Computed values

[DFT (PBEsol)] Sn2Ge3SiN8 (space group Cm), +1.5% biaxial strain in the (001) plane, other dimensions held: mean nearest-neighbour distance = 1.967 Å, shortest center-to-vertex distance in the N coordination polyhedron = 1.909 Å, longest center-to-vertex distance in the N coordination polyhedron = 2.148 Å
[PBEsol+D3] AlN (space group Fm-3m), +1% uniaxial strain along [111] (remark: without LO-TO splitting): highest-frequency Γ mode without LO–TO splitting = 479 1/cm; vs measured: AlN (F-43m): highest zone-centre phonon = 646 cm⁻¹ (film, infrared spectroscopic ellipsometry)
[r2SCANh] AlTaO4 (space group P-4m2), at 4 GPa: theoretical energy band gap = 4.29 eV
[SCAN] Al₂TiSc₃O₉ (space group No. 123) (remark: doubtful: it includes the strain energy of another functional's geometry): formation energy from the elements = -3.19 eV atom⁻¹